Mo on the Ti site (MoTi) (site 1 of 2) in HfTiSi3Ge (Cm) (site fraction 1/4) was studied in DFT-r2SCAN, where its a equals 7.234 Å, its b-axis lattice constant equals 7.253 Å, its c equals 7.348 Å, its avg. dopant–NN distance (10 neighbors) equals 2.694 Å and its volume change per atom equals -0.337 %.

InGaPAs (Pmc2_1) was studied in DFT (LDA), where its V/N equals 24 A^3/atom.

SnPbI4 (P2/m) was studied in SevenNet-l3i5+D3(BJ) (machine-learned potential), where its energy relative to the composition-weighted average of PbI2 and SnI2 in their P-3m1 forms equals 0.942 meV atom⁻¹.

Within DFT-PBE, the (11-20) surface of InGaN2 (P3m1) (10.2 Å film) is found to have a surface energy per unit area of 1.2 J/m^2.

Within DFT (LDA), the (100) surface plane of MnGaSn (P4/nmm) (slab thickness = 4.0 Å) is found to have a calculated band gap Eg of 0.0 eV.

A neutral Mg vacancy defect (VMg) in tetragonal MgF2 (supercell size: 24 atoms, chemical potential limit: Mg-rich) was studied in SevenNet-l3i5 (machine-learned potential), where its formation energy E_f equals 12.4 eV.

Within DFT-PBE, BiSeCl (Pnma) is found to have a V/N of 35 A^3/atom.

The (10-10) surface of Ag2Ga (P-62m) (20.3 Å film) was studied in DFT-PBE, where its surface energy per unit area equals 0.8 J/m^2.

The (100) surface plane of MgCoO2 (Pmn2_1) (slab thickness = 6.6 Å) was studied in DFT-PBE (remark: not the ground state), where its valence band maximum below the vacuum level equals 3.9 eV.

Within DFT (LDA), Sb substituting for Se (next to 3 Nb) in NbWS2Se2 (P3m1) (25% Sb) is found to have an average DOS within approximately ±0.4 eV of the Fermi level of 0.344 states/eV per atom.

Ta2W3Mo2 (Fmm2) was studied in DFT-PBEsol, where its E_form equals -0.1 eV atom⁻¹.

A neutral W vacancy defect (VW) (next to 6 S) in WSSe (P-6m2) (24 atoms per supercell) was studied in DFT (LDA), where its highest spin magnetic moment among all atomic sites equals 0.000 Bohr magnetons.

Within DFT-PBE, a neutral As vacancy defect (VAs) (site 2 of 5) in Ga4AlAs5 (Cm) (30 atoms per supercell) is found to have a calculated widest DOS gap near the Fermi level EF of 0.497 eV and a calculated occupied-unoccupied gap of 0.000 eV. As measured, Al0.2Ga0.8As (alloy, F-43m) has a band gap of 1.7 eV (film, host layers of quantum well solar cell).

The (10-10) surface plane of InAlO3 (P6_3/mmc) (slab thickness = 8.5 Å) was studied in DFT-PBEsol, where its valence band maximum below the vacuum level equals 5.8 eV.

Within r2SCAN+D3(BJ)-ATM, the neutral C interstitial (C_i) in tetragonal ZrAl3 (supercell size: 40 atoms, chemical potential limit: Al-rich) is found to have a formation energy E_f of 1.4 eV.

A sheet of Ge2SSe (P21/m) (1 layer) was studied in rVV10, where its valence band maximum below the vacuum level equals 4.9 eV. Experimentally, Ge2SSe (alloy, Pnma) has an ionisation energy of 5.6 eV (XPS).

Within PET-OMAD-S (machine-learned potential), rock-salt PbSe is found to have a longitudinal sound speed in the polycrystalline material of 3.027 km s⁻¹, a transverse elastic wave velocity in the polycrystal of 1.609 km s⁻¹ and a ΘD (elastic) of 175.4 K. In experiments on it, the longitudinal speed of sound is 3220 m/s (NaCl type), the transverse speed of sound is 1760 m/s, or 1.76 km/s (NaCl type) and the Debye temperature is 138 K (cubic, single crystal).

A two-dimensional structure of As2Te3 (C2/m) (3L) was studied in r2SCAN+D3(BJ), where its CBM depth below vacuum equals 4.3 eV.

The (110) surface plane of InSb-I (slab thickness = 4.7 Å) was studied in DFT-PBE, where its valence band maximum below the vacuum level equals 4.8 eV. Experiment gives the (110) surface of InSb (F-43m) an ionisation energy of 4.84 eV (single crystal, (110) face, 1x1 surface).

Within HSE06@PBE, the (11-20) surface plane of B2NP (P3m1) (slab thickness = 8.6 Å) is found to have a calculated Eg (direct) of 1.669 eV.

Within HSEsol, a two-dimensional structure of MnPSe3 (remark: not the ground state) is found to have a highest spin magnetic moment among all atomic sites of 4.482 Bohr magnetons.

Within DFT-PBE, the (111) surface plane of CaF2-type PtAl2 (slab thickness = 10.2 Å) is found to have a work function of 4.2 eV.

Within DFT-PBE, a neutral Ge vacancy defect (VGe) in Si4GeC3 (P-43m) (32-atom cell, μi = μi(pure element)) is found to have a formation energy E_f of 1.1 eV.

Al5InAs5P (Cm) was studied in DFT-PBEsol, where its E_form equals -0.4 eV atom⁻¹.